Simulation summary

AsGaInP (Pmm2) (-1.2% uniaxial strain along [001]) was studied in PBEsol, where its theoretical band-gap energy equals 0.30 eV. ZnTaN2 (I41/amd) was studied in PET-MAD-S 1.6 (machine-learned potential), where its ΔEf equals -0.72 eV/atom. Within r2SCAN, TiNbZn4 (F-43m) is found to have a cell volume per atom of 14.7 Å^3/atom. Within PBEsol+SOC, AlNb2W3 (P4/mmm) is found to have a theoretical band-gap energy of 0.00 eV. rocksalt NZr (Fm-3m) (+3% biaxial strain in the (111) plane) was studied in r2SCAN, where its phonon contribution to the basal-plane electrical resistivity at room temperature equals 17.49 μΩ-cm, its phonon-limited resistivity along the c axis at room temperature equals 16.57 μΩ-cm, its e-ph coupling constant equals 0.898 and its electron mean free path at room temperature equals 4.292 nm. In experiments on unstrained NZr (Fm-3m), the electron–phonon coupling constant is 0.6266 (by McMillan's formula). In experiments on unstrained NZr (fcc, Fm-3m), the resistivity is 21 μΩ cm. Mg2STe (P3m1) (-3% uniaxial strain along [0001]) was studied in PET-OMat-S (machine-learned potential), where its strain energy Es equals 3.850 meV per atom and its axial stress under uniaxial loading (tensile positive) equals -1.395 GPa. Co5IrNb2 (Amm2) was studied in rMS-RPBEl, where its DOS near EF (about ±0.2 eV) equals 0.779 states/eV per atom. IrLiSiZr (F-43m) was studied in PBEsol (remark: without LO-TO splitting), where its highest Γ-point phonon frequency equals 428 cm-1.